Zr3HfC2N2 (#47)
functional: PET-MAD-S 1.6 (machine-learned potential)
remark: without LO-TO splitting
highest phonon wavenumber at q = 0 (without LO–TO splitting): 594 cm-1

C2BiO3 (#12)
functional: rVV10
remark: without LO-TO splitting
highest phonon wavenumber at q = 0 (without LO–TO splitting): 1735 cm-1

SnRbTe2F (#11)
functional: DFT-PBEsol
remark: without LO-TO splitting
highest phonon wavenumber at q = 0 (without LO–TO splitting): 329 cm-1

Cd2ZnS2Se (#1)
functional: DFT-PBEsol
remark: without LO-TO splitting
highest phonon wavenumber at q = 0 (without LO–TO splitting): 312 cm-1

HgCd3STe3 (#156), uniaxially strained by -0.5% along [11-20]
functional: Stillinger-Weber (force field)
remark: without LO-TO splitting
highest phonon wavenumber at q = 0 (without LO–TO splitting): 336 cm-1

magnesium orthogermanate (#121)
functional: MACE-MPA-0 (machine-learned potential)
remark: without LO-TO splitting
highest phonon wavenumber at q = 0 (without LO–TO splitting): 706 cm-1
experiment: Mg2GeO4 (Fd-3m): highest zone-centre phonon = 777 cm⁻¹ (powder, Raman)

IrGe (#198)
functional: HISS
remark: without LO-TO splitting
highest phonon wavenumber at q = 0 (without LO–TO splitting): 234 cm-1

ZnBa2O3 (#71)
functional: DFT-PBEsol
remark: without LO-TO splitting
highest phonon wavenumber at q = 0 (without LO–TO splitting): 452 cm-1

BiYO2I2 (#99), (001) in-plane biaxial strain of +3%, no out-of-plane cell relaxation
functional: HSE06+D3(BJ)
remark: without LO-TO splitting
highest phonon wavenumber at q = 0 (without LO–TO splitting): 465 cm-1

CoSb2-type iridium pernitride
functional: DFT-r2SCAN
remark: without LO-TO splitting
highest phonon wavenumber at q = 0 (without LO–TO splitting): 882 cm-1

ordered WSi0.75Ge1.25 (#44), at p = 15 GPa
functional: PET-OMAD-S (machine-learned potential)
remark: without LO-TO splitting
highest phonon wavenumber at q = 0 (without LO–TO splitting): 390 cm-1

Sr2CN2F2 (#164), uniaxially strained by -0.5% along [1-100]
functional: DFT-PBEsol
remark: without LO-TO splitting
highest phonon wavenumber at q = 0 (without LO–TO splitting): 2101 cm-1

BaZrAg (P4/nmm)
functional: DFT-PBEsol
remark: without LO-TO splitting
highest phonon wavenumber at q = 0 (without LO–TO splitting): 153 cm-1

Ga6InAs5Sb2 (#44)
functional: DFT-r2SCAN
remark: without LO-TO splitting
highest phonon wavenumber at q = 0 (without LO–TO splitting): 266 cm-1

Zn2BeSe3 (#156), at p = 1 GPa
functional: HISS
remark: without LO-TO splitting
highest phonon wavenumber at q = 0 (without LO–TO splitting): 545 cm-1
experiment: Zn2BeSe3 (alloy, F-43m) at ambient pressure: highest zone-centre phonon = 466 cm⁻¹ (Raman backscattering)

Sc2MgSiO6 (#148)
functional: DFT-PBEsol
remark: without LO-TO splitting
highest phonon wavenumber at q = 0 (without LO–TO splitting): 740 cm-1

KCl2 (#139), lattice parameters set to RbCl2 values
functional: DFT-HSE06
remark: without LO-TO splitting
highest phonon wavenumber at q = 0 (without LO–TO splitting): 476 cm-1

MnNb2Ta (#71), lattice parameters set to HfNb2Mn values
functional: DFT-r2SCAN
remark: without LO-TO splitting
highest phonon wavenumber at q = 0 (without LO–TO splitting): 256 cm-1

Pt8Pd2ZnHg (I4/mmm)
functional: DFT-PBEsol
remark: without LO-TO splitting
highest phonon wavenumber at q = 0 (without LO–TO splitting): 214 cm-1

CoMn (#221), (110) biaxial strain, ε = +2.4%
functional: DFT-HSE06
remark: doubtful; without LO-TO splitting
highest phonon wavenumber at q = 0 (without LO–TO splitting): 270 cm-1

ZnAgAsO4 (#82)
functional: DFT-r2SCAN
remark: without LO-TO splitting
highest phonon wavenumber at q = 0 (without LO–TO splitting): 831 cm-1

Al4Te3SeAt4 (#1)
functional: HSE06+D3
remark: without LO-TO splitting
highest phonon wavenumber at q = 0 (without LO–TO splitting): 399 cm-1

indium niobate (#63)
functional: DFT-PBEsol
remark: without LO-TO splitting
highest phonon wavenumber at q = 0 (without LO–TO splitting): 890 cm-1
experiment: InNbO4 (P2/c): highest zone-centre phonon = 817 cm⁻¹ (powder, Raman spectroscopy)

Lu4Se3O4 (Amm2)
functional: DFT-PBEsol
remark: without LO-TO splitting
highest phonon wavenumber at q = 0 (without LO–TO splitting): 532 cm-1